{"formula": "Si2GeN4", "sg": "P21/m, monoclinic", "case": "-1% [100] uniaxial strain", "xc": "LDA", "unit-cell edge length a [Å]": 7.624, "length of lattice vector b [Å]": 2.954, "lattice parameter c [Å]": 7.738, "volumetric mass density [g/cm^3]": 4.038, "nearest-neighbor distance averaged over all atoms [Å]": 1.738, "minimum first-shell coordination distance d_min of Ge [Å]": 1.808}
{"formula": "Ga8N5P3", "sg": "P3m1, trigonal", "case": "(0001) plane strained biaxially by -1.5%", "xc": "PBE", "unit-cell edge length a [Å]": 3.413, "lattice parameter c [Å]": 23.05, "volumetric mass density [g/cm^3]": 5.146, "nearest-neighbor distance averaged over all atoms [Å]": 2.064, "minimum first-shell coordination distance d_min of P [Å]": 2.240, "distance from P to its farthest first-shell neighbor [Å]": 2.400}
{"formula": "YSc3Al3N7", "sg": "R3m, rhombohedral", "case": "(0001) plane strained biaxially by +3.6%", "xc": "PBEsol", "unit-cell edge length a [Å]": 3.202, "lattice parameter c [Å]": 51.99, "volumetric mass density [g/cm^3]": 4.346, "nearest-neighbor distance averaged over all atoms [Å]": 2.204, "minimum first-shell coordination distance d_min of Al [Å]": 2.154, "distance from Al to its farthest first-shell neighbor [Å]": 2.179}
{"formula": "Na4CuFeF8", "sg": "I4/mcm, tetragonal", "xc": "PBE+U", "unit-cell edge length a [Å]": 5.823, "lattice parameter c [Å]": 23.25}
{"formula": "Ti2CSn MAX phase", "case": "(0001) plane strained biaxially by -0.8%", "xc": "PBEsol", "unit-cell edge length a [Å]": 3.114, "lattice parameter c [Å]": 13.70, "volumetric mass density [g/cm^3]": 6.537, "nearest-neighbor distance averaged over all atoms [Å]": 2.318, "minimum first-shell coordination distance d_min of Ti [Å]": 2.115, "distance from Ti to its farthest first-shell neighbor [Å]": 2.115, "experimental value": "unstrained Ti2CSn (P63/mmc): a = 3.163, c = 13.675 Å, density 6.36 g/cm³"}
{"formula": "RhPtAl2", "sg": "P4/mmm, tetragonal", "case": "(001) plane strained biaxially by -2.25%", "xc": "PBEsol", "unit-cell edge length a [Å]": 3.020, "lattice parameter c [Å]": 6.008, "volumetric mass density [g/cm^3]": 10.66, "nearest-neighbor distance averaged over all atoms [Å]": 2.599, "minimum first-shell coordination distance d_min of Pt [Å]": 2.636, "distance from Pt to its farthest first-shell neighbor [Å]": 3.020}
{"formula": "ordered Hf0.25Ti0.75O2", "sg": "C2/m, monoclinic", "case": "-0.8% [001] uniaxial strain", "xc": "PBE", "unit-cell edge length a [Å]": 9.422, "length of lattice vector b [Å]": 6.087, "lattice parameter c [Å]": 4.670, "volumetric mass density [g/cm^3]": 5.582, "nearest-neighbor distance averaged over all atoms [Å]": 1.974, "minimum first-shell coordination distance d_min of Ti [Å]": 1.952}
{"formula": "ordered In0.2Ga0.8As", "sg": "I-4m2, tetragonal", "case": "(110) plane strained biaxially by -3%", "xc": "PBEsol", "unit-cell edge length a [Å]": 4.058, "lattice parameter c [Å]": 27.93, "volumetric mass density [g/cm^3]": 5.557, "nearest-neighbor distance averaged over all atoms [Å]": 2.449, "minimum first-shell coordination distance d_min of In [Å]": 2.572, "distance from In to its farthest first-shell neighbor [Å]": 2.572}
{"formula": "Ti2NbMoAl12", "sg": "Pmmm, orthorhombic", "case": "(100) plane strained biaxially by -1%", "xc": "PBEsol", "unit-cell edge length a [Å]": 3.827, "length of lattice vector b [Å]": 7.526, "lattice parameter c [Å]": 8.428, "volumetric mass density [g/cm^3]": 4.161, "nearest-neighbor distance averaged over all atoms [Å]": 2.679, "minimum first-shell coordination distance d_min of Ti [Å]": 2.678}
{"formula": "Bi2Sc2Se3Te3", "sg": "Cm, monoclinic", "xc": "PBE+D3(BJ)", "unit-cell edge length a [Å]": 14.29, "length of lattice vector b [Å]": 3.892, "lattice parameter c [Å]": 10.27, "volumetric mass density [g/cm^3]": 6.563, "nearest-neighbor distance averaged over all atoms [Å]": 2.801, "interaxial angle β in the conventional cell [°]": 92.33}
{"formula": "InAlPAs", "sg": "P3m1", "case": "-1% biaxial strain in the (0001) plane", "xc": "PBEsol", "unit-cell edge length a [Å]": 4.038, "lattice parameter c [Å]": 6.730, "volumetric mass density [g/cm^3]": 4.329, "nearest-neighbor distance averaged over all atoms [Å]": 2.427, "minimum first-shell coordination distance d_min of In [Å]": 2.510, "distance from In to its farthest first-shell neighbor [Å]": 2.628}
{"formula": "Ca7Ni4Sn13", "sg": "P4/m, tetragonal", "xc": "PBE", "unit-cell edge length a [Å]": 11.28, "lattice parameter c [Å]": 4.622, "experimental value": "a = 11.2, c = 4.594 Å (diffraction)"}
{"formula": "TaWS3Se", "sg": "P3m1, trigonal", "case": "(0001) plane strained biaxially by -0.5%", "xc": "PBE+D3(BJ)", "unit-cell edge length a [Å]": 3.244, "lattice parameter c [Å]": 12.19, "volumetric mass density [g/cm^3]": 8.073, "nearest-neighbor distance averaged over all atoms [Å]": 2.454, "minimum first-shell coordination distance d_min of Se [Å]": 2.538, "distance from Se to its farthest first-shell neighbor [Å]": 2.538}
{"formula": "Sn3Ge3Se3TeS2", "sg": "Amm2, orthorhombic", "case": "at 0.5 gigapascals", "xc": "PBEsol", "unit-cell edge length a [Å]": 5.769, "length of lattice vector b [Å]": 5.750, "lattice parameter c [Å]": 17.22, "volumetric mass density [g/cm^3]": 5.829, "nearest-neighbor distance averaged over all atoms [Å]": 2.714, "minimum first-shell coordination distance d_min of Sn [Å]": 2.649}
{"formula": "Ta2NbWC4", "sg": "P-6m2", "case": "-1% biaxial strain in the (0001) plane", "xc": "r2SCAN", "unit-cell edge length a [Å]": 2.983, "lattice parameter c [Å]": 11.49, "volumetric mass density [g/cm^3]": 12.87, "nearest-neighbor distance averaged over all atoms [Å]": 2.222, "minimum first-shell coordination distance d_min of C [Å]": 2.199, "distance from C to its farthest first-shell neighbor [Å]": 2.285}
{"formula": "AlSn", "sg": "P-6m2", "case": "-3% uniaxial strain along [0001]", "xc": "PBE", "unit-cell edge length a [Å]": 4.306, "lattice parameter c [Å]": 3.122, "volumetric mass density [g/cm^3]": 4.825, "nearest-neighbor distance averaged over all atoms [Å]": 2.936, "minimum first-shell coordination distance d_min of Al [Å]": 2.936, "distance from Al to its farthest first-shell neighbor [Å]": 3.122}
{"formula": "Ta3SeI7", "sg": "P63mc, hexagonal", "case": "at 4 gigapascals", "xc": "PBE+D3(BJ)", "unit-cell edge length a [Å]": 7.370, "lattice parameter c [Å]": 12.77, "volumetric mass density [g/cm^3]": 8.347, "nearest-neighbor distance averaged over all atoms [Å]": 2.704, "minimum first-shell coordination distance d_min of Ta [Å]": 2.528, "distance from Ta to its farthest first-shell neighbor [Å]": 2.946}
{"formula": "silicon carbide", "sg": "P63/mmc, hexagonal", "case": "at 8 gigapascals", "xc": "rev-vdW-DF2", "unit-cell edge length a [Å]": 3.068, "lattice parameter c [Å]": 6.137, "volumetric mass density [g/cm^3]": 2.661, "nearest-neighbor distance averaged over all atoms [Å]": 1.771, "minimum first-shell coordination distance d_min of Si [Å]": 1.771, "distance from Si to its farthest first-shell neighbor [Å]": 1.771, "experimental value": "SiC (alpha, wurtzite, P63mc) at ambient pressure: density 3.21 g/cm³ (300 K)"}
{"formula": "ZrCuSiAs", "sg": "P4/nmm", "xc": "r2SCAN", "unit-cell edge length a [Å]": 3.651, "lattice parameter c [Å]": 9.715, "volumetric mass density [g/cm^3]": 6.612, "nearest-neighbor distance averaged over all atoms [Å]": 2.588, "minimum first-shell coordination distance d_min of Cu [Å]": 2.501, "distance from Cu to its farthest first-shell neighbor [Å]": 2.581, "experimental value": "a = 3.674, c = 9.571 Å"}
{"formula": "SnSi4C", "sg": "P3m1, trigonal", "case": "(0001) plane strained biaxially by +1.6%", "xc": "r2SCAN", "unit-cell edge length a [Å]": 3.781, "lattice parameter c [Å]": 9.334, "volumetric mass density [g/cm^3]": 3.492, "nearest-neighbor distance averaged over all atoms [Å]": 2.199, "minimum first-shell coordination distance d_min of Si [Å]": 1.906, "distance from Si to its farthest first-shell neighbor [Å]": 2.573}
{"formula": "Sb2B3N5", "sg": "R3m", "case": "at 5 GPa", "xc": "PBEsol", "unit-cell edge length a [Å]": 2.816, "lattice parameter c [Å]": 40.16, "volumetric mass density [g/cm^3]": 6.248, "nearest-neighbor distance averaged over all atoms [Å]": 1.717, "minimum first-shell coordination distance d_min of Sb [Å]": 2.100, "distance from Sb to its farthest first-shell neighbor [Å]": 2.295}
{"formula": "ordered In0.5Sc0.5N", "sg": "P3m1, trigonal", "case": "-1% [1-100] uniaxial strain", "xc": "PBEsol", "unit-cell edge length a [Å]": 3.513, "lattice parameter c [Å]": 5.483, "volumetric mass density [g/cm^3]": 5.286, "nearest-neighbor distance averaged over all atoms [Å]": 2.108, "minimum first-shell coordination distance d_min of N [Å]": 2.093, "distance from N to its farthest first-shell neighbor [Å]": 2.177}
{"formula": "HfWTe8", "sg": "P422, tetragonal", "case": "(001) plane strained biaxially by -2.25%", "xc": "PBE", "unit-cell edge length a [Å]": 6.457, "lattice parameter c [Å]": 7.050, "volumetric mass density [g/cm^3]": 7.814, "nearest-neighbor distance averaged over all atoms [Å]": 2.860, "minimum first-shell coordination distance d_min of W [Å]": 2.849, "distance from W to its farthest first-shell neighbor [Å]": 2.849}
{"formula": "Mg2Ta2VO8", "sg": "C2/c, monoclinic", "xc": "PBE+U", "unit-cell edge length a [Å]": 19.30, "length of lattice vector b [Å]": 6.020, "lattice parameter c [Å]": 5.217, "interaxial angle β in the conventional cell [°]": 90.10}
{"formula": "W2Mo2Se5Te3", "sg": "P3m1", "case": "-2% uniaxial strain along [11-20]", "xc": "rev-vdW-DF2", "unit-cell edge length a [Å]": 3.381, "lattice parameter c [Å]": 27.00, "volumetric mass density [g/cm^3]": 8.411, "nearest-neighbor distance averaged over all atoms [Å]": 2.586, "minimum first-shell coordination distance d_min of Te [Å]": 2.708, "distance from Te to its farthest first-shell neighbor [Å]": 2.727}
{"formula": "rutile GeO2", "sg": "P42/mnm", "case": "-1% biaxial strain in the (001) plane", "xc": "PBEsol", "unit-cell edge length a [Å]": 4.383, "lattice parameter c [Å]": 2.905, "volumetric mass density [g/cm^3]": 6.226, "nearest-neighbor distance averaged over all atoms [Å]": 1.887, "minimum first-shell coordination distance d_min of O [Å]": 1.887, "distance from O to its farthest first-shell neighbor [Å]": 1.894, "experimental value": "unstrained GeO2 (tetragonal, P42/mnm): a = 4.396, c = 2.863 Å, density 6.24 g/cm³"}
{"formula": "WMoGeSi3", "sg": "Amm2, orthorhombic", "xc": "PBE", "unit-cell edge length a [Å]": 4.604, "length of lattice vector b [Å]": 4.601, "lattice parameter c [Å]": 7.969, "volumetric mass density [g/cm^3]": 8.591, "nearest-neighbor distance averaged over all atoms [Å]": 2.622, "minimum first-shell coordination distance d_min of Mo [Å]": 2.642}
{"formula": "Cd2InGaAl2O8", "sg": "Pm", "xc": "PBE", "unit-cell edge length a [Å]": 5.678, "length of lattice vector b [Å]": 3.277, "lattice parameter c [Å]": 9.266, "volumetric mass density [g/cm^3]": 5.810, "nearest-neighbor distance averaged over all atoms [Å]": 1.987, "interaxial angle β in the conventional cell [°]": 101.4}
{"formula": "Rb5PI2", "sg": "P4/mmm, tetragonal", "case": "at 1 gigapascals", "xc": "PBE+D3(BJ)", "unit-cell edge length a [Å]": 5.818, "lattice parameter c [Å]": 11.62, "volumetric mass density [g/cm^3]": 3.006, "nearest-neighbor distance averaged over all atoms [Å]": 3.456, "minimum first-shell coordination distance d_min of P [Å]": 3.629, "distance from P to its farthest first-shell neighbor [Å]": 3.629}
{"formula": "Cd7Si", "sg": "P4/mmm, tetragonal", "case": "+0.5% [001] uniaxial strain", "xc": "PBEsol", "remark": "doubtful: the k-mesh, or the interpolation on it, may be too coarse", "unit-cell edge length a [Å]": 4.318, "lattice parameter c [Å]": 8.803, "nearest-neighbor distance averaged over all atoms [Å]": 3.053, "minimum first-shell coordination distance d_min of Si [Å]": 3.053, "distance from Si to its farthest first-shell neighbor [Å]": 3.057}
{"formula": "PtCoTaAs3", "sg": "Pmc21, orthorhombic", "xc": "PBE", "unit-cell edge length a [Å]": 3.589, "length of lattice vector b [Å]": 9.303, "lattice parameter c [Å]": 5.730}
{"formula": "Na2SO", "sg": "P31m", "case": "+2% biaxial strain in the (0001) plane", "xc": "PBE", "unit-cell edge length a [Å]": 7.319, "lattice parameter c [Å]": 4.800, "volumetric mass density [g/cm^3]": 2.104, "nearest-neighbor distance averaged over all atoms [Å]": 2.058, "minimum first-shell coordination distance d_min of Na [Å]": 2.291, "distance from Na to its farthest first-shell neighbor [Å]": 2.508}